formula; space group; case; functional; remark; result; expt.
LuInTe2; No. 140; -; PBEsol; -; "D_calc 7.305 g/cc; mean nearest-neighbor separation 3.061 Å; length of lattice vector a 8.117 Å; lattice constant c 7.521 Å; mean In-site bond distance (CN = 14) 3.691 Å"; -
BiF3 (bismuth trifluoride); No. 62; biaxial ε∥ = +1%, (001) plane; PBEsol; -; atomic volume 13.4 Å^3/atom; unstrained BiF3 (Fm-3m): volume = 12.09 Å³/atom (295 K, diffraction)
ScAlO3; C2/m; -3% uniaxial strain along [010]; rigid-ion Morse (force field); -; atomic volume 10.2 Å^3/atom; unstrained ScAlO3 (Pnma): volume = 9.30 Å³/atom (293 K, diffraction)
ordered Sn0.5Si0.5C; No. 187; -; LDA; -; "Hill shear modulus 38.22 GPa; E_Hill 99.78 GPa; C11 384.5 GPa; C12 188.6 GPa; C13 12.15 GPa"; -
Sb2Se2Te; -; free-standing 2D crystal, in-plane strain: +0.75%, biaxial; revPBE+SOC; -; effective mass of electrons 0.11 m₀; -
Sc4GaAl3N8; No. 6; -; mBJ; -; hole effective mass (harmonic mean over directions) 0.449 m₀; -
ordered Sc0.5Ga0.5N; No. 123; -; PBE; -; formation energy per atom -0.88 eV per atom; -
Li16Sb2N8O; R-3; -; mBJ; -; calculated min. direct gap 3.674 eV; -
InBN2; No. 12; -; r2SCAN; -; calculated electronic band gap 0.25 eV; -
CaYPS; No. 123; biaxial ε∥ = -1.6%, (100) plane; PBEsol; -; "DOS near EF (about ±0.2 eV) 0.037 states/eV per atom; strain energy Es 5.980 meV/atom; ⟨σ∥⟩ (tension positive) -2.603 GPa"; -
Ga4AlPAs4; No. 160; -; SevenNet-0 (machine-learned potential); -; atomic volume 23.1 Å^3/atom; -
ScAlN2; R-3m; -; r2SCANh; -; calculated electronic band gap 1.88 eV; -
Mn2PBr; No. 156; -; rev-vdW-DF2; -; net magnetic moment μ 0.04 μB per atom; -
RuNiPtAl2; No. 107; -; PBE; -; "D_calc 9.813 g/cc; mean nearest-neighbor separation 2.496 Å; length of lattice vector a 3.120 Å; lattice constant c 14.21 Å; mean Pt-site bond distance (CN = 14) 2.849 Å"; -
B2NP; No. 160; +2% (0001) biaxial strain, out-of-plane dimension fixed; PBE; without LO-TO splitting; highest optical phonon frequency at Γ 953 1/cm; -
MgZn2O3; No. 44; at 15 GPa; MACE-MPA-0 (machine-learned potential); -; atomic volume 11.2 Å^3/atom; -